Calculated properties

Compound; Symmetry; Case; experimental value; Method; Volume [A^3/atom]
La2 Sb1 Sn1; Cmcm; -; -; r2SCAN+rVV10; 34
Cu6 Mo1 Se8 Ti1; P-42m; -; -; r2SCANh; 22
Nb1 Tc2 Ti1; Fm-3m; -; -; r2SCAN+rVV10; 15
Pt1 Si1 Zr4; P4/mcc; -; -; r2SCAN; 20
Ag24 As1 S32 Sb7; Cm; -; -; r2SCANh; 24
Ruddlesden–Popper Ba3Zr2O7; -; -; -; r2SCAN+rVV10; 16
normal spinel MgAl2O4; -; -; volume = 9.45 Å³/atom (diffraction); r2SCAN+rVV10; 9
CoSn23Ge8Te32; Cm; -; -; r2SCAN+rVV10; 31
Cs1 Ni2 Se2; I4/mmm; -; -; r2SCAN+rVV10; 22
Hf1 Mo12 O48 Sc7; P1; -; -; r2SCAN; 18
stannite CuZn2GaSe4; I-42m; -; -; HSE06; 23
MnIn15Te8S16; Cm; -; -; PBEsol; 31
TlBiTe2; R-3m; -; -; r2SCAN+rVV10; 35
ordered Mg0.75Cd0.25S; I-42m; -; -; r2SCAN+rVV10; 23
LaYTa2(PO4)4(SO4)2; P1; -; -; HSE06; 16
ZnC6O8N2·2H2O; C2/c; -; -; r2SCAN+rVV10; 10
Sc16Cu32AgGa15; Im-3m; -; -; r2SCAN; 14
Ga1 Ge2 Ir2; P-3m1; -; -; r2SCAN; 16
Al1 Cu1 Se4 Sn1; I-4; -; -; r2SCAN; 25
Al2 Te6 Zn3; C2; -; -; HSE06; 30
τ-Ni20Al3B6; -; -; -; r2SCAN; 10
BiOS; Cmce; -; -; optB86b-vdW; 18
Mg2Ag6Al; P42/mnm; -; -; r2SCAN; 17
Bi3 O1 Sr5; Pnma; -; -; r2SCAN; 35
Fe1 O6 Sr1 Te1; C2; -; -; r2SCAN+rVV10; 13
As1 Sb3 Se6; R3; -; -; r2SCAN; 34
Ti5CuSb3; P63/mcm; -; -; r2SCAN; 17
Sc5 Si3; P6_3/mcm; -; -; r2SCAN; 20
Mo17 N36 Ru1; Cm; -; -; r2SCAN; 9
Co4 Ge1 O8; F-43m; -; -; r2SCAN; 10
Ag1 Sc1 Sn2; P4/mmm; -; -; r2SCAN; 22
Al1 C3 Mo2 Nb2; P3m1; no spin; -; r2SCAN; 12